LAK run on Mn2SeTe (P3m1) (remark: not the ground state) finished: net magnetization = 2.50 μB per atom
GGA-PBE run on MnAs2O6 (P-31m) finished: highest spin moment of any atom = 4.519 μ_B
rSCAN run on ZrAgGe (I4/mmm) finished: DOS within ~0.2 eV of EF = 0.265 states/eV per atom
DFT-LDA run on BaCaSn2O6 (P4/mmm), -2.4% biaxial strain in the (001) plane finished: lattice strain Δd/d0 of the (001) planes = 1.417 %
DFT-LDA run on Ni2Co3Si10 (C2/m), uniaxial strain ∥ [100]: -1% finished: mean atomic volume = 12.2 Å³ per atom
GGA-PBE run on H4PF (P63mc) finished: min. optical phonon freq. at Γ (imag. as negative) = 39.10 cm^-1, direction-averaged optical dielectric constant = 2.081, zero-frequency electronic refractive index (directional average) = 1.442, birefringence (ne − no) = -0.003
PET-MAD-S 1.6 (machine-learned potential) run on Nb3Sn (Pm-3m), at 1.5 GPa finished: mean atomic volume = 18.6 Å³ per atom; vs observed: Nb3Sn (Pm-3n) at ambient pressure: volume = 18.33 Å³/atom (diffraction)
GGA-PBEsol run on LuAlO3 (P3m1) finished: lattice parameter a = 3.240 angstrom, density ρ = 7.277 g cm⁻³, mean NN distance = 1.932 angstrom; vs observed: LuAlO3 (perovskite, Pnma): density = 8.34 g/cm³ (single crystal)
PET-OMat-S (machine-learned potential) run on Cu3Ru (Cmmm) (remark: without LO-TO splitting) finished: maximum zone-center phonon frequency (no LO-TO splitting) = 260 cm^-1
GGA-PBEsol run on TiHfPb2O6 (P4/mmm) finished: directional harmonic mean hole mass ⟨1/mh*⟩⁻¹ = 0.426 m₀
rigid-ion Morse (force field) run on ZnSc2O4 (R3m) finished: C44 = 70.51 GPa, ν_VRH = 0.351, vL (polycrystal) = 7.578 km/s, vt (polycrystal) = 3.626 km/s, θD from elastic constants = 524.6 K
PBE+U run on MnCr4Li5O10 (R-3m) finished: mean atomic volume = 9.3 Å³ per atom